[GGA-PBE] Na2Zn (space group I4/mcm): density of electronic states g(E) within roughly 0.2 eV on either side of the Fermi level = 0.382 states/eV per atom
[SCAN] VWC₂ (space group P-4m2): density of electronic states g(E) within roughly 0.2 eV on either side of the Fermi level = 0.581 states/eV per atom, Fermi velocity averaged over the Fermi surface = 3.873 10⁵ m/s
[DFT-LDA] CsCl-type GaRu, biaxially strained by +1% in the (110) plane: density of electronic states g(E) within roughly 0.2 eV on either side of the Fermi level = 0.888 states/eV per atom, Fermi velocity averaged over the Fermi surface = 4.829 10⁵ m/s, Drude ħω_p (rms average over x, y and z) = 7.643 eV, bulk resistivity × MFP, directional mean = 5.601 10⁻¹⁶ Ω m², strain energy = 3.263 meV/atom, average in-plane stress (σxx + σyy)/2 (tensile > 0) = 4.021 GPa
[DFT-LDA] Ni₂LiSi (space group Fm-3m): density of electronic states g(E) within roughly 0.2 eV on either side of the Fermi level = 0.538 states/eV per atom, Fermi velocity averaged over the Fermi surface = 5.500 10⁵ m/s
[PBE+SOC] rhombohedral antimony, pressure: 1 GPa (remark: doubtful): density of electronic states g(E) within roughly 0.2 eV on either side of the Fermi level = 0.063 states/eV per atom
[r²SCAN] B2 MgAg (space group Pm-3m): density of electronic states g(E) within roughly 0.2 eV on either side of the Fermi level = 0.269 states/eV per atom, Fermi velocity averaged over the Fermi surface = 13.25 10⁵ m/s, Drude ħω_p (rms average over x, y and z) = 8.647 eV, bulk resistivity × MFP, directional mean = 9.183 10⁻¹⁶ Ω m²
[GGA-PBE] GeIn (space group Pm-3m), in the PdIn lattice: density of electronic states g(E) within roughly 0.2 eV on either side of the Fermi level = 0.455 states/eV per atom, Fermi velocity averaged over the Fermi surface = 13.54 10⁵ m/s
[GGA-PBEsol] Ge₂SiC (space group P-4m2), +3% biaxial (001) strain at constant perpendicular cell length: density of electronic states g(E) within roughly 0.2 eV on either side of the Fermi level = 0.069 states/eV per atom, strain energy = 21.57 meV/atom, average in-plane stress (σxx + σyy)/2 (tensile > 0) = 6.661 GPa
[optB88-vdW] TlCa (space group Pm-3m), in the CaHg lattice: density of electronic states g(E) within roughly 0.2 eV on either side of the Fermi level = 0.457 states/eV per atom
[GGA-PBEsol] InRu₂W (space group Fm-3m), in the WRu₂Al lattice: density of electronic states g(E) within roughly 0.2 eV on either side of the Fermi level = 1.050 states/eV per atom, Fermi velocity averaged over the Fermi surface = 2.424 10⁵ m/s, elastic constant C11 = 371.8 GPa, elastic constant C12 = 393.8 GPa, elastic constant C44 = 133.3 GPa
[GGA-PBE] hexagonal close-packed magnesium metal: density of electronic states g(E) within roughly 0.2 eV on either side of the Fermi level = 0.428 states/eV per atom
[vdW-DF-cx] Cu₂TaZr (space group P-6m2): density of electronic states g(E) within roughly 0.2 eV on either side of the Fermi level = 0.626 states/eV per atom
[DFT-LDA] SnCa (space group Cmcm), in the BaSn lattice: density of electronic states g(E) within roughly 0.2 eV on either side of the Fermi level = 0.530 states/eV per atom, Fermi velocity averaged over the Fermi surface = 3.795 10⁵ m/s
[GGA-PBEsol] SiTiN₂ (space group P4/nmm): density of electronic states g(E) within roughly 0.2 eV on either side of the Fermi level = 0.385 states/eV per atom
[TPSS] L21 AlCu₂Hf: density of electronic states g(E) within roughly 0.2 eV on either side of the Fermi level = 0.298 states/eV per atom, Fermi velocity averaged over the Fermi surface = 7.687 10⁵ m/s
[r²SCAN] perovskite AlTi₃C: density of electronic states g(E) within roughly 0.2 eV on either side of the Fermi level = 0.564 states/eV per atom
[RPBE] θ-Al2Cu (space group I4/mcm), at 1.5 GPa: density of electronic states g(E) within roughly 0.2 eV on either side of the Fermi level = 0.333 states/eV per atom
[BLYP] Al₂W₃TiC₂ (space group P3m1): density of electronic states g(E) within roughly 0.2 eV on either side of the Fermi level = 0.412 states/eV per atom
[r²SCAN] palladium, pressure: 15 GPa: density of electronic states g(E) within roughly 0.2 eV on either side of the Fermi level = 1.908 states/eV per atom, Fermi velocity averaged over the Fermi surface = 3.132 10⁵ m/s, Drude ħω_p (rms average over x, y and z) = 7.816 eV, bulk resistivity × MFP, directional mean = 4.191 10⁻¹⁶ Ω m² [measured: Pd (Fm-3m) at ambient pressure: plasma energy = 5.46 eV (Drude fit by eye to infrared optical constants)]
[WC] B2 AuZn (space group Pm-3m), +0.5% uniaxial strain along [111]: density of electronic states g(E) within roughly 0.2 eV on either side of the Fermi level = 0.233 states/eV per atom, Fermi velocity averaged over the Fermi surface = 15.22 10⁵ m/s, Drude ħω_p (rms average over x, y and z) = 9.502 eV, unscreened plasma energy in the basal plane = 9.488 eV, free-carrier plasma energy in the c direction = 9.531 eV, bulk resistivity × MFP, directional mean = 8.102 10⁻¹⁶ Ω m²
[optB86b-vdW] MoVN2 (space group P-6m2): density of electronic states g(E) within roughly 0.2 eV on either side of the Fermi level = 0.415 states/eV per atom, Fermi velocity averaged over the Fermi surface = 3.589 10⁵ m/s
[GGA-PBE] AlB2-type magnesium diboride (space group P6/mmm): density of electronic states g(E) within roughly 0.2 eV on either side of the Fermi level = 0.235 states/eV per atom, Fermi velocity averaged over the Fermi surface = 8.349 10⁵ m/s, Drude ħω_p (rms average over x, y and z) = 7.033 eV, unscreened plasma energy in the basal plane = 7.160 eV, free-carrier plasma energy in the c direction = 6.771 eV, bulk resistivity × MFP, directional mean = 9.109 10⁻¹⁶ Ω m² [measured: plasma energy = 6.3 eV (in the basal plane, 295 K, ellipsometry and reflectivity), plasma energy = 6.3 eV (roughly, along c, from the spectral weight below 1.7 eV, at room temperature, by ellipsometry and reflectivity, on a single crystal)]
[DFT-LDA] Heusler AlCu₂Sc: density of electronic states g(E) within roughly 0.2 eV on either side of the Fermi level = 0.380 states/eV per atom, Fermi velocity averaged over the Fermi surface = 5.674 10⁵ m/s, Voigt–Reuss–Hill shear modulus = 57.71 GPa, modulus of elasticity (Hill average) = 150.7 GPa, elastic constant C11 = 177.8 GPa, elastic constant C12 = 105.0 GPa
[DFT-LDA] ScZn (space group Fd-3m), on the lattice of LiZn: density of electronic states g(E) within roughly 0.2 eV on either side of the Fermi level = 1.768 states/eV per atom, Fermi velocity averaged over the Fermi surface = 2.136 10⁵ m/s